First-principles data

We ran HSEsol on PSeCl (#11) and found that its calculated band-gap energy is 0.95 eV.
When SrAg2SnSe4 (#121) is calculated with PET-OMat-S (machine-learned potential) (remark: without LO-TO splitting), the highest optical phonon frequency at Γ is 221 cm⁻¹.
When stannite Cu2CdSnSe4 (I-42m) is calculated with HSE06 hybrid DFT, the calculated band-gap energy is 0.63 eV. In the lab, it shows a band gap of 0.96 eV.
We ran HSEsol on Fr3HBr2 (P-3m1) and found that its stiffness matrix element C33 is 16.36 GPa, its stiffness matrix element C44 is 9.24 GPa, its Poisson's ratio (Hill) is 0.281, its speed of sound (longitudinal, polycrystalline) is 1.840 km s⁻¹, its polycrystalline shear wave velocity is 1.015 km s⁻¹ and its elastic-constant Debye temperature T_D is 95.36 K.
When Ba2SrCu3As3 (R32) is calculated with r2SCAN meta-GGA, the lattice parameter a is 7.412 Å, the unit cell dimension c is 27.43 Å, the mass per unit volume is 5.936 g cm⁻³, the mean distance to the closest neighbouring atom is 2.746 Å, the shortest As–X distance (X in the first shell) is 2.442 Å and the maximum distance from As to its first-shell neighbors is 2.486 Å.
We ran TPSSh on SiO2 (#19) (biaxial ε_∥ = +2%, (010) plane) and found that its calculated band-gap energy is 7.02 eV. Measurements on unstrained SiO2 (quartz, P3121) find a band gap of 9.0 eV (approximate).
When tetragonal perovskite SrSnO3 (biaxial ε_∥ = -1.5%, (001) plane) is calculated with BLYP+D3(BJ), the calculated band-gap energy is 2.00 eV. In the lab, unstrained SrSnO3 (perovskite, Pnma) shows an optical gap of 4.06 eV.
We ran r2SCAN meta-GGA on Sc4NiPt3Cu4Sn4 (P-43m) (+1% biaxial strain in the (001) plane) (remark: doubtful) and found that its elastic strain energy is 0.144 meV atom⁻¹.
We ran rVV10 on CS2 (#136) (P = 3 GPa) and found that its atomic volume is 21.0 A^3/atom.
When Ba2SrCaTe4 (#10) is calculated with PET-OMat-S (machine-learned potential), the bulk elastic modulus is 30 GPa.
We ran rSCAN on V2Al (#139) and found that its D(E) averaged from about 0.2 eV below to about 0.2 eV above E_F is 0.833 states/eV per atom and its mean carrier speed at the Fermi energy is 3.010 10⁵ m/s.
When NiAgAl2 (#225) is calculated with DFT-LDA, the D(E) averaged from about 0.2 eV below to about 0.2 eV above E_F is 0.222 states/eV per atom and the mean carrier speed at the Fermi energy is 11.11 10⁵ m/s.
We ran SCAN+rVV10 on FePt4Zn (#123) (biaxial ε_∥ = -1.5%, (001) plane) (remark: doubtful) and found that its elastic strain energy is 6.584 meV atom⁻¹.
When LaMnGe (#59) (moments aligned ↑↑↓↓) is calculated with AM05, the D(E) averaged from about 0.4 eV below to about 0.4 eV above E_F is 0.977 states/eV per atom, the maximum site-projected spin moment is 2.407 μ_B and the energy relative to the solution from a ferromagnetic initial guess is -30.02 meV per Mn atom. As measured, LaMnGe (P4/nmm) has an ordered moment of 3.58 μB (for Mn, 2 K, neutron powder diffraction).
We ran r2SCAN meta-GGA on NbBAsO (#129) and found that its mass per unit volume is 6.247 g cm⁻³, its mean distance to the closest neighbouring atom is 2.295 Å, its lattice parameter a is 3.308 Å, its unit cell dimension c is 9.459 Å and its mean distance d_avg of the 4 nearest atoms from the Nb site is 2.115 Å.
When FeCoNi3 (#160) is calculated with DFT (PBEsol), the D(E) averaged from about 0.2 eV below to about 0.2 eV above E_F is 1.041 states/eV per atom, the near-E_F spin polarization is -64.06 % and the maximum site-projected spin moment is 2.415 μ_B.
We ran PET-OMat-S (machine-learned potential) on YRu3Ni2 (P6/mmm) and found that its VRH shear modulus G is 70.79 GPa, its polycrystalline Young's modulus (Hill) is 188.3 GPa, its stiffness matrix element C11 is 273.8 GPa, its stiffness matrix element C12 is 162.1 GPa, its stiffness matrix element C13 is 116.5 GPa and its stiffness matrix element C33 is 320.1 GPa.
We ran DFT (PBEsol) on anatase HfO2 (I41/amd) and found that its E_f is -3.65 eV/atom. Experimentally, HfO2 (phase not stated) has a formation enthalpy of -1113 kJ/mol (298 K).
When Cs2LiNF6 (#225) is calculated with r2SCAN meta-GGA (remark: doubtful), the directionally averaged hole effective mass (harmonic mean) is 4.362 m₀.
We ran HSE12 on Pb3SnHgSe5 (R3m) and found that its calculated smallest direct gap is 0.815 eV.
When TaNb3N4 (#15) is calculated with r2SCAN meta-GGA, the E_f is -1.34 eV/atom.
We ran r2SCAN meta-GGA on In3AlSb2As2 (#156) and found that its atomic volume is 30.3 A^3/atom.
When YLu2Sc3Pd6 (#71) (+0.5% uniaxial strain parallel to [001]) is calculated with r2SCAN meta-GGA, the lattice parameter a is 4.762 Å, the b-axis lattice constant is 6.728 Å, the unit cell dimension c is 14.39 Å, the mass per unit volume is 8.731 g cm⁻³, the mean distance to the closest neighbouring atom is 2.889 Å and the shortest Y–X distance (X in the first shell) is 2.945 Å.
We ran r2SCAN meta-GGA on In2Si2O7 (#11) (+1.5% uniaxial strain parallel to [100]) and found that its elastic strain energy is 1.089 meV atom⁻¹ and its uniaxial stress (tension positive) is 2.140 GPa.
We ran HSE06+D3(BJ) on C6HF5O (#9) (uniaxially strained by -3% along [100], zero transverse strain) and found that its effective mass of electrons is 0.63 m₀.
When C7H8N4S (#4) (P = 2 GPa) is calculated with rVV10, the atomic volume is 8.7 A^3/atom. When C7H8N4S (P21) at ambient pressure is measured, the volume is 10.49 Å³/atom (296 K, diffraction).
When HfTiO4 (Pm) is calculated with r2SCAN meta-GGA, the effective mass of electrons is 2.39 m₀.
We ran optPBE-vdW on CdHg2ZnTe4 (#160) (at the lattice parameters of PbHg2ZnTe4) and found that its D(E) averaged from about 0.2 eV below to about 0.2 eV above E_F is 0.556 states/eV per atom.
We ran r²SCAN+D3(BJ) on ZrTiMo2S8 (#187) and found that its mass per unit volume is 4.229 g cm⁻³, its mean distance to the closest neighbouring atom is 2.451 Å, its lattice parameter a is 3.303 Å, its unit cell dimension c is 24.41 Å and its mean distance d_avg of the 6 nearest atoms from the Ti site is 2.426 Å.
When ScInC3N6 (#8) is calculated with PET-OMat-S (machine-learned potential), the atomic volume is 12.0 A^3/atom.
When V2Au (#12) is calculated with DFT (PBEsol) (remark: without LO-TO splitting), the highest optical phonon frequency at Γ is 309 cm⁻¹.
We ran DFT (PBEsol) on MoMnAs (#129) (remark: not the ground state) and found that its magnetization M is 0.88 μB/atom.